Simulation summary

When BaSrGa4O8 [P-31m] is calculated with RS-DDH, the calculated minimum vertical band gap is 5.810 eV. When GeSi2 [I-4m2] (uniaxial strain ε = +2.4% along [001]) is calculated with HLE16, the calculated minimum vertical band gap is 1.504 eV. When open-framework Si (Si24) [Cmcm] (+0.5% biaxial strain in the (010) plane) is calculated with DD-r2SCANH, the calculated minimum vertical band gap is 1.167 eV. Measurements on unstrained Si (Cmcm) find a smallest direct gap of 1.51 eV (single crystal, optical absorption). When Sn2CN4 [Aea2] is calculated with AM05, the calculated minimum vertical band gap is 1.880 eV. We ran HSE06 on cesium rubidium vanadium nitride (CsRbV2N4) [F-43m] (uniaxial strain ε = -1% along [110]) and found that its calculated minimum vertical band gap is 1.299 eV, its strain energy is 0.729 meV atom⁻¹ and its uniaxial stress (tension positive) is -1.338 GPa. When orthorhombic barium indate (uniaxial strain ε = -1.2% along [100]) is calculated with r2SCAN+D4, the calculated minimum vertical band gap is 1.467 eV. In experiments on Ba2In2O5 (Ima2), the optical gap is 2.94 eV (at an unstated temperature, by diffuse reflectance spectroscopy, on a polycrystal). When B3 beryllium selenide is calculated with HSE06+D3(BJ), the calculated minimum vertical band gap is 5.528 eV. Experimentally, it has a smallest direct gap of 5.5 eV (zincblende, direct gap at zone centre). We ran HSE06 on BSi2As [I-42d] (1.5 GPa) and found that its calculated minimum vertical band gap is 0.594 eV. We ran LDA on yttrium niobate [I41/amd] and found that its calculated minimum vertical band gap is 4.091 eV. In experiments on YNbO4 (C2/c), the band gap is 4.4 eV (transmittance). When MgCdSTe [P3m1] (uniaxial strain ε = +0.5% along [0001]) is calculated with revTPSS, the calculated minimum vertical band gap is 0.867 eV. When GeHfO4 [Cmmm] is calculated with CAM-B3LYP, the calculated minimum vertical band gap is 6.530 eV. We ran HISS on Cd2Zn3SSe4 [R3m] and found that its calculated minimum vertical band gap is 2.294 eV, its hole conductivity effective mass (directional harmonic mean) is 0.413 m₀, its modulus of rigidity (Hill average) is 25.22 GPa, its Young's modulus E in the Hill approximation is 66.82 GPa, its elastic constant C11 is 101.7 GPa and its elastic constant C12 is 44.98 GPa.